Calculated properties

SnOsS (Pmn21) by GGA-PBE (remark: doubtful: it includes the strain energy of another functional's geometry) -> formation energy -0.14 eV/atom
PtK2Cl4 (P4/mmm), Pt-site Sb, 25% Sb by GGA-PBEsol (remark: doubtful) -> net spin magnetic moment per cell 1 μ_B, highest spin magnetic moment among all atomic sites 0.524 μ_B
2H-Si0.5Ge0.5(11-20) surface, 5.8 Å film, hydrogen-capped by r²SCAN -> ionisation energy 5.27 eV
Lu2Al2GeSi (Imm2), (100) surface, 7.9 Å film by GGA-PBEsol -> N(E) within ~0.2 eV of EF 0.443 states/eV per atom
half-Heusler FeTaSb(110) surface, 4.2 Å film by GGA-PBEsol -> work function 4.28 eV
Al2Ga (C2/c), neutral vacancy on the Al sublattice (site 2 of 2), 36-atom cell, Ga-rich by PET-OMAD-S (machine-learned potential) -> energy of formation 0.39 eV
Cd6S5Se (P1) by BLYP+D3 -> effective mass of electrons 0.12 m₀
BAs (P63/mmc), sheet, 1 layer by HSEsol -> ionisation energy 5.26 eV
PtNi(100) surface (C2/m), 17.4 Å film by GGA-PBE -> net magnetization 0.56 μB per atom
Zr8CN7 (P-1), neutral Zr vacancy (site 2 of 4), 32-atom cell by GGA-PBE -> N(E) within ~0.4 eV of EF 0.275 states/eV per atom
CoFeP (Pnma) by GGA-PBEsol -> density 7.710 g/cm^3, mean nearest-neighbour (NN) spacing 2.158 Å, a 5.581 Å, b 3.484 Å, lattice parameter c 6.457 Å, average bond length from Fe to its 13 closest atoms 2.568 Å
MoTaN2 (P-3m1) by GGA-PBEsol (remark: doubtful: it includes the strain energy of another functional's geometry) -> formation energy -0.86 eV/atom
Ga4Al2P5N (C2), neutral Ga interstitial, 36-atom cell, from the pure elements by GGA-PBEsol -> energy of formation 2.74 eV
SnPbSSe (P3m1) by GGA-PBEsol -> N(E) within ~0.2 eV of EF 0.083 states/eV per atom
PtTe2 (P-3m1), I substituting for Te, 1 in 18 by r²SCAN+D3(BJ) -> a 4.039 Å, lattice parameter c 5.358 Å, average distance from the dopant site to its 3 nearest neighbors 2.853 Å, volume change per atom 1.369 %
NbSnS4 (C2/m), sheet, 1 layer by PBE+D3(BJ) -> work function 5.66 eV
B1 RbH(001) surface, 11.9 Å film by HSE06@PBE -> calculated min. direct gap 4.039 eV [expt.: bulk RbH (Fm-3m): optical gap = 4.91 eV (at an unstated temperature, by optical transmission)]
GaAlAs2 (P-4m2), under +2% of biaxial strain in the (001) plane by r²SCAN -> calculated maximum gap around the Fermi energy 1.049 eV, calculated energy separation between the highest filled and lowest empty states 1.049 eV
YAgCs2Cl6 (I4/mmm), Cl-site S, 1 in 18 by GGA-PBEsol -> calculated maximum gap around the Fermi energy 3.274 eV, calculated energy separation between the highest filled and lowest empty states 0.000 eV
NbSe2 (P63/mmc), sheet, 2 layers by rev-vdW-DF2 -> N(E) within ~0.2 eV of EF 0.898 states/eV per atom
ZrHf3O8 (Cmmm), (010) surface, 3.5 Å film by LDA -> E_surf 2.34 J/m^2
Zn4Si3GeN8 (P1), O substituting for N (site 6 of 8), 1 in 16 by r²SCAN -> energy of substitution 0.10 eV
SnSi2Ge3 (P3m1), Sn-site Al, 1 in 4 by optB88-vdW -> N(E) within ~0.4 eV of EF 0.117 states/eV per atom
Cu3Pt2Co3 (P4mm) by GGA-PBEsol -> N(E) within ~0.4 eV of EF 0.889 states/eV per atom, near-EF spin polarization -51.26 %, highest spin magnetic moment among all atomic sites 1.715 μ_B
AlGa2As2Sb(11-20) surface (P3m1), 8.4 Å film by GGA-PBE -> electron affinity χ 3.96 eV
Ba3Zn3As2TeO14 (P321) by GGA-PBE -> effective mass of electrons 0.41 m₀
Re2N(10-10) surface (P63/mmc), 5.0 Å film by GGA-PBE -> work function 4.90 eV
TiZr2N3 (P-3m1) by GGA-PBEsol -> N(E) within ~0.2 eV of EF 0.337 states/eV per atom
HfZr2TiO8 (P-42m), La substituting for Zr, 1 in 4 by revTPSS -> calculated maximum gap around the Fermi energy 3.384 eV, calculated energy separation between the highest filled and lowest empty states 0.000 eV
ZrCuSi2 (P4/nmm), neutral Zr interstitial, 32-atom cell, from the pure elements by r²SCAN (remark: doubtful: it includes the strain energy of another functional's geometry) -> energy of formation 2.39 eV
ordered Zr0.5Ti0.5O2(100) surface (I-4m2), 3.9 Å film by GGA-PBEsol -> mean nearest-neighbour (NN) spacing 1.898 Å, distance between the top and bottom atomic planes of the slab 3.207 Å, shortest interatomic distance d_min 1.784 Å
alpha-AlLiO2(11-20) surface (R-3m), 5.6 Å film by GGA-PBEsol -> ionisation energy 5.94 eV